We ran r2SCAN+U on Al6 B4 Cu2 O17 (Cm, monoclinic) and found that its mean atomic volume is 11 A^3/atom.
When Be1 Co1 Zr1 (Pnma, orthorhombic) is calculated with r²SCAN, the mean atomic volume is 13 A^3/atom.
When Ta8 Tc1 (I4/mmm, tetragonal) is calculated with r2SCAN+rVV10, the mean atomic volume is 17 A^3/atom.
We ran r²SCAN on Zr3GeN2 (P63/mmc) and found that its mean atomic volume is 14 A^3/atom.
When In2 Na1 Sn3 (P-3m1, trigonal) is calculated with r2SCAN+rVV10, the mean atomic volume is 26 A^3/atom.
We ran r²SCAN on Co2Sn3Te3 (R-3) and found that its mean atomic volume is 24 A^3/atom.
We ran r²SCAN on As1 Ni6 Si1 (P4/mmm, tetragonal) and found that its mean atomic volume is 11 A^3/atom.
When ordered SnTe0.5Se0.5 (Pm, monoclinic) is calculated with r2SCAN+rVV10, the mean atomic volume is 30 A^3/atom.
When C1 Ca2 F2 N2 (P-3m1, trigonal) is calculated with r2SCAN+rVV10, the mean atomic volume is 14 A^3/atom.
When ordered Ba0.25Sr0.75TiO3 (I4mm, tetragonal) is calculated with HSE06, the mean atomic volume is 12 A^3/atom.
When Rb2SnO2 (P212121) is calculated with HSEsol, the mean atomic volume is 24 A^3/atom. As measured, it has a volume of 24.10 Å³/atom (diffraction).
When AuSb (P63/mmc) is calculated with r²SCAN, the mean atomic volume is 24 A^3/atom.
When Ca1 O6 Te1 Ti1 (P312, trigonal) is calculated with r²SCAN, the mean atomic volume is 13 A^3/atom.
When Mg7Au2Sn (I4/mmm) is calculated with r²SCAN, the mean atomic volume is 22 A^3/atom.
We ran r²SCAN on Pd2 Si2 Tb1 (I4/mmm, tetragonal) and found that its mean atomic volume is 17 A^3/atom. In the lab, it shows a volume of 16.34 Å³/atom (diffraction).
When O12 Sr3 Ta4 (Im-3m, cubic) is calculated with r²SCAN, the mean atomic volume is 13 A^3/atom.
We ran HSE06 on Ca1 Ge4 O9 (C2, monoclinic) and found that its mean atomic volume is 12 A^3/atom.
We ran HSE06 on Ba2 Ga1 Ge1 P1 (P21/m, monoclinic) and found that its mean atomic volume is 33 A^3/atom.
When Cs1 F5 O1 Ti1 Zn1 (Imma, orthorhombic) is calculated with HSE06, the mean atomic volume is 16 A^3/atom.
We ran r²SCAN on Rh2HfSi (Fm-3m) and found that its mean atomic volume is 15 A^3/atom.
When perovskite MnVO3 (Pnma, orthorhombic) is calculated with r²SCAN, the mean atomic volume is 10 A^3/atom.
We ran r²SCAN on Al3 Ba3 Si2 (Cmcm, orthorhombic) and found that its mean atomic volume is 30 A^3/atom.
We ran HSE06 on ordered Mg0.5Zn0.5TiO3 (R3, rhombohedral) and found that its mean atomic volume is 10 A^3/atom.
We ran optB86b-vdW on In1 Sn2 Te3 (P-3m1, trigonal) and found that its mean atomic volume is 31 A^3/atom.
When Ba3 Cu4 Sb4 (C2/m, monoclinic) is calculated with r²SCAN, the mean atomic volume is 27 A^3/atom.
We ran r²SCAN on Ba1 Sc2 Se4 (Fd-3m, cubic) and found that its mean atomic volume is 31 A^3/atom.
We ran r2SCANh on Ba2 O7 Ta2 (Cmcm, orthorhombic) and found that its mean atomic volume is 15 A^3/atom.
We ran r²SCAN on Cu2 Ge3 Sr3 (Cmcm, orthorhombic) and found that its mean atomic volume is 25 A^3/atom.
When Ca4 Mn1 O5 (I4/m, tetragonal) is calculated with r²SCAN, the mean atomic volume is 13 A^3/atom.
We ran r²SCAN on DyPaO4 (P4/mmm) and found that its mean atomic volume is 13 A^3/atom.
We ran r²SCAN on Ag2ZnSnTe4 (I-4) and found that its mean atomic volume is 32 A^3/atom.
We ran r²SCAN on Tl6WO12 (R-3) and found that its mean atomic volume is 14 A^3/atom.